Simulation summary

Experiment gives Sb2Te3 (R-3m) a longitudinal speed of sound of 2.95 km/s (polycrystal, 300 K, resonant ultrasound), a transverse speed of sound of 1.75 km/s (polycrystal, 300 K, resonant ultrasound), a mean speed of sound of 1.85 km/s (powder, 20 K, Debye average from the Debye level in nuclear inelastic scattering) and a Debye temperature of 160 K. When tellurantimony (Sb2Te3) is calculated with r2SCAN+rVV10, the bulk-to-shear modulus ratio is 1.53, the longitudinal sound velocity is 3.02 km/s, the v_t is 1.79 km/s, the mean sound speed is 1.98 km/s, the Debye temp. is 184 K and the theoretical minimum κ_L is 0.36 W/m·K.

When CuRb4Si2O7 in P-1, No. 2 is calculated with r2SCAN, the bulk-to-shear modulus ratio is 2.20, the longitudinal sound velocity is 4.05 km/s, the v_t is 2.16 km/s, the mean sound speed is 2.41 km/s, the Debye temp. is 271 K and the theoretical minimum κ_L is 0.66 W/m·K.

When AuRh2Mg8 in C2/m, No. 12 is calculated with r2SCAN (remark: metallic, and in good metals electrons carry most of the heat), the bulk-to-shear modulus ratio is 2.43, the longitudinal sound velocity is 4.51 km/s, the v_t is 2.33 km/s, the mean sound speed is 2.60 km/s, the Debye temp. is 296 K and the theoretical minimum κ_L is 0.74 W/m·K.

When Ga6Y2La in P6/mmm, No. 191 is calculated with r2SCAN (remark: metallic, and in good metals electrons carry most of the heat), the bulk-to-shear modulus ratio is 1.29, the longitudinal sound velocity is 5.09 km/s, the v_t is 3.14 km/s, the mean sound speed is 3.46 km/s, the Debye temp. is 369 K and the theoretical minimum κ_L is 0.81 W/m·K.

When AgCuPd2F8 in P-1 is calculated with r2SCAN (remark: metallic, and in good metals electrons carry most of the heat), the bulk-to-shear modulus ratio is 3.60, the longitudinal sound velocity is 3.67 km/s, the v_t is 1.65 km/s, the mean sound speed is 1.86 km/s, the Debye temp. is 234 K and the theoretical minimum κ_L is 0.69 W/m·K.

When C17H22N2O2 in P1, No. 1 is calculated with r2SCAN+rVV10, the bulk-to-shear modulus ratio is 2.44, the longitudinal sound velocity is 4.27 km/s, the v_t is 2.20 km/s, the mean sound speed is 2.46 km/s, the Debye temp. is 363 K and the theoretical minimum κ_L is 1.2 W/m·K.

When Mn3CoO8 in P6_3mc, No. 186 is calculated with r2SCAN+U, the bulk-to-shear modulus ratio is 1.74, the longitudinal sound velocity is 7.51 km/s, the v_t is 4.29 km/s, the mean sound speed is 4.76 km/s, the Debye temp. is 662 K and the theoretical minimum κ_L is 1.9 W/m·K.

When Ir3ThB2 in P6/mmm, No. 191 is calculated with r2SCAN (remark: metallic, and in good metals electrons carry most of the heat), the bulk-to-shear modulus ratio is 1.97, the longitudinal sound velocity is 5.23 km/s, the v_t is 2.88 km/s, the mean sound speed is 3.21 km/s, the Debye temp. is 397 K and the theoretical minimum κ_L is 1.1 W/m·K.